First-principles data

[r2SCAN] Ta3RuS8 (Imm2, no. 44): average volume per atom = 20 Å³/atom
[HSE06] Ca3Al2O6 (R-3): average volume per atom = 14 Å³/atom [measured: Ca3Al2O6 (Pm-3m): volume = 13.43 Å³/atom (diffraction)]
[r2SCAN] Hf5RhSb2 (I4/mcm): average volume per atom = 21 Å³/atom
[r²SCAN+U] Ta16SnNi7O48 (P-1, no. 2): average volume per atom = 12 Å³/atom